We ran GGA-PBEsol on B2 CuPd (Pm-3m, No. 221) ((001) in-plane biaxial strain of -2.4%) and found that its volumetric mass density is 10.91 g/cc, its mean NN distance is 2.564 Å, its shortest bond length from Cu to its first coordination sphere is 2.564 Å, its longest Cu–X distance (X = first-shell neighbor) is 2.564 Å and its out-of-plane strain normal to (001) is 4.476 %.
When antifluorite Na2S (Fm-3m, No. 225) is calculated with GGA-PBEsol, the volumetric mass density is 1.882 g/cc, the mean NN distance is 2.817 Å, the length of lattice vector a is 6.507 Å and the ⟨d⟩ from the Na site to its 4 NNs is 2.817 Å. In experiments on it, the density is 1.856 g/cm³ (293 K) and a = 6.539 Å (antifluorite).
We ran GGA-PBEsol on NaCl-type ScS (uniaxial [110] strain of +1.5%) and found that its volumetric mass density is 3.732 g/cc, its mean NN distance is 2.571 Å, its shortest bond length from S to its first coordination sphere is 2.571 Å, its longest S–X distance (X = first-shell neighbor) is 2.582 Å and its mean ε_trans is -0.463 %. Experimentally, unstrained ScS (Fm-3m) has a density of 3.59 g/cm³ (pycnometry).
When cubic perovskite TaKO3 ((001) in-plane biaxial strain of -0.75%) is calculated with GGA-PBEsol, the volumetric mass density is 7.094 g/cc, the mean NN distance is 2.148 Å, the shortest bond length from Ta to its first coordination sphere is 1.980 Å, the longest Ta–X distance (X = first-shell neighbor) is 2.000 Å and the out-of-plane strain normal to (001) is 0.262 %. Experiment gives unstrained TaKO3 (cubic perovskite, Pm-3m) a density of 7.012 g/cm³.
When monoclinic B6Sb5As (Cm, No. 8) is calculated with GGA-PBEsol, the volumetric mass density is 6.037 g/cc, the mean NN distance is 2.180 Å, the length of lattice vector a is 6.317 Å, the b lattice parameter is 10.95 Å, the unit-cell parameter c is 6.316 Å and the interaxial angle β in the conventional cell is 109.4 degrees.
When ringwoodite (Mg2SiO4) ((001) in-plane biaxial strain of -1.6%) is calculated with GGA-PBEsol, the volumetric mass density is 3.622 g/cc, the mean NN distance is 1.770 Å, the shortest bond length from O to its first coordination sphere is 1.666 Å, the longest O–X distance (X = first-shell neighbor) is 1.666 Å and the out-of-plane strain normal to (001) is 1.131 %. Experiment gives unstrained Mg2SiO4 (spinel, Fd-3m) a density of 3.56 g/cm³ (298 K).
We ran GGA-PBEsol on cubic NaLi2As (sodium lithium arsenide) (Fm-3m, No. 225) and found that its volumetric mass density is 2.857 g/cc, its mean NN distance is 2.764 Å, its length of lattice vector a is 6.382 Å and its ⟨d⟩ from the As site to its 8 NNs is 2.764 Å.
We ran GGA-PBEsol on half-Heusler MgLiP (F-43m, No. 216) and found that its volumetric mass density is 1.932 g/cc, its mean NN distance is 2.589 Å, its length of lattice vector a is 5.980 Å and its ⟨d⟩ from the Mg site to its 4 NNs is 2.589 Å. When it is measured, a = 6.01 Å (cubic MgAgAs type (C1b, half-Heusler), X-ray powder diffraction).
When tetragonal Zr2VCN2 (I4mm, No. 107) is calculated with GGA-PBEsol, the volumetric mass density is 6.785 g/cc, the mean NN distance is 2.130 Å, the length of lattice vector a is 3.170 Å, the unit-cell parameter c is 13.32 Å and the ⟨d⟩ from the V site to its 6 NNs is 2.206 Å.
When AlB2-type ZrB2 (P6/mmm) is calculated with GGA-PBEsol, the volumetric mass density is 6.191 g/cc, the mean NN distance is 2.058 Å, the length of lattice vector a is 3.156 Å, the unit-cell parameter c is 3.508 Å and the ⟨d⟩ from the Zr site to its 12 NNs is 2.529 Å. Experimentally, it has a density of 6.119 g/cm³ (AlB2 type) and a = 3.17, c = 3.53 Å.
When tetragonal Al4PAsSb2 (I-42m, No. 121) is calculated with GGA-PBEsol, the volumetric mass density is 3.756 g/cc, the mean NN distance is 2.481 Å, the length of lattice vector a is 5.865 Å, the unit-cell parameter c is 11.76 Å and the ⟨d⟩ from the Al site to its 4 NNs is 2.544 Å.
We ran r²SCAN on tetragonal Si2N (P42/mnm, No. 136) and found that its volumetric mass density is 1.698 g/cc, its mean NN distance is 1.620 Å, its length of lattice vector a is 6.844 Å, its unit-cell parameter c is 2.931 Å and its ⟨d⟩ from the Si site to its 3 NNs is 2.494 Å.
We ran GGA-PBEsol on sudburyite (PdSb) and found that its volumetric mass density is 9.396 g/cc, its mean NN distance is 2.741 Å, its length of lattice vector a is 4.089 Å, its unit-cell parameter c is 5.570 Å and its ⟨d⟩ from the Pd site to its 8 NNs is 2.752 Å. As measured, it has a density of 9.37 g/cm³ (sudburyite) and a = 4.07, c = 5.58 Å (NiAs type).
When zinc-blende BeSe (F-43m) is calculated with GGA-PBEsol, the volumetric mass density is 4.323 g/cc, the mean NN distance is 2.222 Å, the length of lattice vector a is 5.132 Å and the ⟨d⟩ from the Be site to its 4 NNs is 2.222 Å. Measurements on it find a density of 4.315 g/cm³ (sphalerite) and a = 5.14 Å (cF8).
We ran GGA-PBEsol on hexagonal SrZn5 intermetallic (P6/mmm, No. 191) and found that its volumetric mass density is 6.463 g/cc, its mean NN distance is 2.698 Å, its length of lattice vector a is 5.424 Å, its unit-cell parameter c is 4.180 Å and its Zn-site bond distance averaged over the first neighbor shell is 2.645 Å. In experiments on it, a = 5.549, c = 4.283 Å (D2d).
We ran r²SCAN on cubic Li3As (lithium arsenide) (Fm-3m, No. 225) and found that its volumetric mass density is 2.832 g/cc. In experiments on Li3As (Na3As type, P63/mmc), the density is 2.45 g/cm³ (X-ray density).